First-principles data

Compound & Symmetry & System & experiment & Functional & Remark & Result \\
\hline
Cd3PCl3 & Pm, No. 6 & - & - & PET-OMat-S (machine-learned potential) & - & B0 18 GPa \\
Ni2PdFe2Mn & Pmmm, No. 47 & at p = 4.5 GPa & - & PBEsol & - & mean density of states in a window of roughly ±0.4 eV centred on EF 0.967 states/eV per atom; maximum local spin moment 2.805 μ_B \\
Pd2Ni2Fe7Cu3 & P4mm, No. 99 & - & - & SevenNet-0 (machine-learned potential) & - & elastic constant C44 78.76 GPa; ν (Hill average) 0.365; longitudinal sound speed in the polycrystalline material 5.187 km/s; polycrystalline transverse sound velocity 2.392 km/s; Debye temperature from elastic constants 348.2 K \\
Zr4S5Se2Te & P3m1, No. 156 & at p = 2 GPa & - & r2SCAN+D3(BJ) & - & volume 23.0 A^3/atom \\
CF5NS2 & P-1, No. 2 & at p = 4.5 GPa & CF5NS2 (P-1) at ambient pressure: volume = 15.72 Å³/atom (diffraction) & PBEsol+D3 & - & volume 11.5 A^3/atom \\
AlNiTlF6 & P312, No. 149 & ε_biax = +3.6% in the (0001) plane, all other strains zero & - & mTASK & - & magnetization M 0.22 Bohr magnetons per atom \\
Hg2Mg2S3Te & R3m, No. 160 & - & - & PET-MAD-S 1.6 (machine-learned potential) & - & arithmetic mean of the Voigt and Reuss shear moduli 15.47 GPa; E_VRH 41.98 GPa; elastic constant C11 75.06 GPa; elastic constant C12 38.73 GPa; elastic constant C13 32.52 GPa; elastic constant C33 81.24 GPa \\
Ga2As2Se3Te3 & P2/m, No. 10 & under uniaxial strain of +0.5% in the [010] direction & - & PET-MAD-S 1.6 (machine-learned potential) & - & volume 26.2 A^3/atom \\
RuNiSmGe2 & I-4m2, No. 119 & - & - & HSE06 & doubtful: the cell isn't fully relaxed & mean density of states in a window of roughly ±0.2 eV centred on EF 0.455 states/eV per atom; spin polarization near the Fermi level 28.98 %; maximum local spin moment 5.265 μ_B \\
C26H18N4Ni & Cmc21, No. 36 & at p = 2 GPa & - & HSE06 & - & calculated Eg 2.10 eV \\
MnBa3Sb2O6 & P-3m1, No. 164 & at p = 3 GPa & - & PBEsol & - & mean density of states in a window of roughly ±0.4 eV centred on EF 0.189 states/eV per atom; spin polarization near the Fermi level 26.47 %; maximum local spin moment 3.927 μ_B \\
Zn3Sn3S4Se2 & C2/m & - & - & PET-MAD-S 1.6 (machine-learned potential) & - & enthalpy of formation -0.52 eV per atom \\
UBa2Na2O2S4 & P-1, No. 2 & - & - & TASK & - & calculated Eg 1.82 eV \\
C12H8AgN5O3 & C2, No. 5 & - & - & HSE06+D3(BJ) & doubtful: it includes the strain energy of another functional's geometry & enthalpy of formation 0.04 eV per atom \\
Lu2IrCo & P4/mmm & - & - & N12 & - & calculated Eg 0.00 eV \\
NiAs-type CrS & P63/mmc & on the lattice of TiS & - & LDA & - & magnetization M 1.03 Bohr magnetons per atom \\
TaTi2S2Se4 & Cm & -1.5% biaxial strain in the (001) plane, other dimensions held & - & rVV10 & - & mean density of states in a window of roughly ±0.2 eV centred on EF 0.454 states/eV per atom; E(ε) − E(0) 4.465 meV per atom; ⟨σ∥⟩ (tension positive) -2.304 GPa \\
IrTiSi & Pnma, No. 62 & under uniaxial strain of -0.5% in the [001] direction & - & r2SCAN & - & mean density of states in a window of roughly ±0.4 eV centred on EF 0.606 states/eV per atom; E(ε) − E(0) 0.362 meV per atom; applied uniaxial stress (σ > 0 for tension) -1.548 GPa \\
CaMgPH & R-3m & +1% biaxial strain in the (0001) plane & - & PBEsol & - & CBM effective mass 0.48 m0 \\
MgTlSbBr6 & P-31c, No. 163 & - & - & WC & doubtful: it includes the strain energy of another functional's geometry & enthalpy of formation -1.07 eV per atom \\
InScY2O6 & R-3, No. 148 & - & - & r2SCAN & - & volume 13.5 A^3/atom \\
Al8PAs4Sb3 & R3m & - & - & r2SCAN & - & ρ 3.794 g/cm³; average nearest-neighbor distance 2.489 Å; unit cell dimension a 4.127 Å; unit-cell edge length c 81.15 Å; average Al-site bond length (4 nearest neighbors) 2.533 Å \\
USc6O12 & R-3, No. 148 & - & - & PBEsol+SOC & - & calculated direct gap Eg,dir 1.813 eV \\
Mg2C3 & C2/m & - & - & rSCAN & - & calculated Eg 1.82 eV \\